Simulation summary

Calculations on Te (Pm3̄m, no. 221) (P = 1.5 GPa) with PBEsol yield a calculated Eg of 0.0 eV. As measured, Te (P3221) at ambient pressure has a band gap of 0.33 eV.

With revPBE+D3(BJ), we obtain for ordered In₀.₅Ga₀.₅Sb (R3̄m, no. 166) (remark: doubtful: it includes the strain energy of another functional's geometry) a formation energy from the elements of 0.0 eV/atom.

Calculations on ordered Hf₀.₅Ti₀.₅B (Pmc2₁, no. 26) ((001) biaxial strain, ε∥ = -4.5%, ε⊥ = 0) with PBEsol yield an average nearest-neighbour interatomic distance of 2.059 angstrom, a shortest Hf–X distance (X in the first shell) of 2.378 angstrom and a maximum distance from Hf to its first-shell neighbors of 2.469 angstrom.

Calculations on WSSe (P3m1, no. 156) with LDA yield a calculated Eg of 0.5 eV. In experiments on WSSe (P3m1), the optical gap is 1.89 eV (film, 1 layer, 4 K, reflectance contrast and photoluminescence).

With LDA, we obtain for anatase TiO2 (I41/amd) a reciprocal of the direction-averaged inverse hole effective mass of 1.366 m₀. Experiment gives TiO2 (I41/amd) a hole mass of 0.8 m_e (anatase).

With PBE, we obtain for TiMoPt₂Ni₂ (C2/m, no. 12) a formation energy from the elements of -0.4 eV/atom.

Calculations on a sheet of HfZrSb2ICl with r2SCAN yield an E_vac − EF of 4.6 eV.

Calculations on SnZn₃O₄ (P3m1, no. 156) with SevenNet-l3i5 (machine-learned potential) yield a formation energy from the elements of -1.3 eV/atom.